Formula & Space group & Case & Theory & Remark & Cell volume per atom [Å^3/atom] & experimental value \\
\hline
D023 Al$_{3}$Zr & I4/mmm & under 6 GPa & PET-OMat-S (machine-learned potential) & - & 16.5 & Al3Zr (I4/mmm) at ambient pressure: volume = 17.28 Å³/atom (diffraction) \\
MgZnS2 & P4/mmm & - & GGA-PBEsol & - & 16.6 & - \\
Bi$_{7}$Sb & R3m & - & BLYP & doubtful: it relaxed to a cell whose proportions differ from the given one's by over 8% & 42.2 & - \\
CuO$_{2}$V & P6$_{3}$/mmc & under 3 GPa & GGA-PBE & - & 11.0 & - \\
HgRu$_{2}$Si & P4/mmm & - & PET-MAD-S 1.6 (machine-learned potential) & - & 14.6 & - \\
CoMnNiPt & Pmm2 & - & GGA-PBEsol & - & 12.1 & - \\
AsHg$_{2}$I & R3m & +0.8% (0001) biaxial strain & PET-MAD-S 1.6 (machine-learned potential) & - & 34.7 & - \\
BrCl$_{2}$CsSn perovskite & P4/mmm & +1% (001) biaxial strain & SCAN & - & 36.7 & - \\
Bi$_{2}$Sb$_{4}$Te$_{9}$ & P$\bar{3}$m1 & -1.5% (0001) biaxial strain & r2SCAN+D3(BJ) & - & 33.0 & - \\
Bi2Se3 & Pnma & at 3 GPa & GFN1-xTB (tight binding) & - & 24.2 & Bi2Se3 (Pnma) at ambient pressure: volume = 28.11 Å³/atom (diffraction) \\
Ge$_{2}$NiZr & Pmc2$_{1}$ & - & GGA-PBEsol & - & 16.1 & - \\
CoFeN2 & P-4m2 & - & PET-OMat-S (machine-learned potential) & - & 9.5 & - \\